First-principles data

MgScGaO4 (R3m), -1.5% biaxial strain in the (0001) plane
functional: mBJ
calculated minimum direct band gap: 5.523 eV

ordered In$_{0.5}$Ga$_{0.5}$S (P-3m1, No. 164), +0.75% biaxial strain in the (0001) plane
functional: PBE+D3(BJ)
calculated minimum direct band gap: 0.866 eV

M'-YTaO4 (P2/c), +3% biaxial strain in the (100) plane, other dimensions held
functional: HSE06@PBE
calculated minimum direct band gap: 6.283 eV
measured: unstrained YTaO4 (C2/c): optical gap = 5.0 eV (single crystal, absorption edge from Tauc plots of polarized transmittance)

CdSn3O4 (P3m1)
functional: AM05
calculated minimum direct band gap: 0.790 eV

cubic K2SnBr6 (Fm-3m), at 2 GPa
functional: GLLB-SC
calculated minimum direct band gap: 2.335 eV

ordered W$_{0.5}$Mo$_{0.5}$Se$_{2}$ (P-6m2, No. 187), +2.4% shear strain between [1-100] and [11-20]
functional: PBE0@PBE
calculated minimum direct band gap: 2.643 eV
measured: unstrained W0.5Mo0.5Se2 (alloy, P63/mmc): smallest direct gap = 1.56 eV (optical absorption at room temperature)

Al$_{2}$Sc$_{2}$GaYN$_{6}$ (C2, No. 5), at 2 GPa
functional: DFT (PBEsol)
calculated minimum direct band gap: 1.743 eV

Sn$_{2}$ZnCdO$_{6}$ (R3, No. 146), +1.5% biaxial strain in the (10-10) plane, other dimensions held
functional: PBE0@PBE
calculated minimum direct band gap: 3.697 eV

zinc-blende GaN (F-43m), +1% biaxial strain in the (110) plane
functional: HSE06@PBE
calculated minimum direct band gap: 2.840 eV
measured: unstrained GaN (zincblende, F-43m): band gap = 3.3 eV (0 K)

TaBiO$_{4}$ (Cmmm, No. 65), started as Cmmm
functional: PBEsol0
calculated minimum direct band gap: 3.497 eV
measured: TaBiO4 (P-1): band gap = 2.77 eV (powder, UV-visible diffuse reflectance)

Na$_{2}$KPS$_{4}$ (I-42m, No. 121)
functional: DFT (PBEsol)
calculated minimum direct band gap: 2.450 eV

Ge$_{2}$BiInS$_{5}$ (P3m1, No. 156)
functional: HSE06@PBE
calculated minimum direct band gap: 1.150 eV

NbTaAl$_{2}$N$_{4}$O$_{2}$ (P1, No. 1)
functional: GW (G0W0 from PBE)
calculated minimum direct band gap: 4.536 eV

PtNF (P3m1, No. 156), at 2 GPa
functional: HSE06 hybrid DFT
calculated minimum direct band gap: 2.522 eV

In$_{2}$S$_{3}$ (R-3m, No. 166), -1% uniaxial strain along [1-100]
functional: HSE06@PBE
calculated minimum direct band gap: 1.691 eV
measured: unstrained In2S3 (β, tetragonal, spinel type, I41/amd): smallest direct gap = 2.03 eV

RuTiO$_{3}$ (R3c, No. 161), +2% uniaxial strain along [0001]
functional: DFT-LDA
calculated minimum direct band gap: 0.303 eV

zinc-blende CuBr
functional: HSE06 hybrid DFT
calculated minimum direct band gap: 1.657 eV
measured: band gap = 2.94 eV (cubic, 300 K, direct)

Ti$_{2}$ZrBa$_{3}$O$_{9}$ (Amm2, No. 38), +2% biaxial strain in the (001) plane, other dimensions held
functional: DFT (PBEsol)
calculated minimum direct band gap: 2.354 eV

Al$_{5}$In$_{2}$As$_{5}$Sb$_{2}$ (R3m, No. 160)
functional: DFT (PBE)
calculated minimum direct band gap: 0.270 eV

WZ GaAs
functional: GW (G0W0 from PBE)
calculated minimum direct band gap: 1.276 eV
measured: GaAs (F-43m): band gap = 1.42 eV (300 K, bulk)

ZnS (P63mc)
functional: HSE06@PBE
calculated minimum direct band gap: 3.320 eV
measured: ZnS (cubic, F-43m): band gap = 3.8 eV (single crystal)

ordered W$_{0.5}$Mo$_{0.5}$S$_{2}$, free-standing 2D crystal, +1.5% uniaxial strain along a shortest lattice vector, other dimensions held
functional: HSE06 hybrid DFT
calculated minimum direct band gap: 2.141 eV

AgNaGeS$_{3}$ (P2$_{1}$, No. 4)
functional: r2SCAN meta-GGA
calculated minimum direct band gap: 1.919 eV

Ti$_{2}$CaSrO$_{6}$ (Fm-3m, No. 225)
functional: r2SCAN meta-GGA
calculated minimum direct band gap: 2.215 eV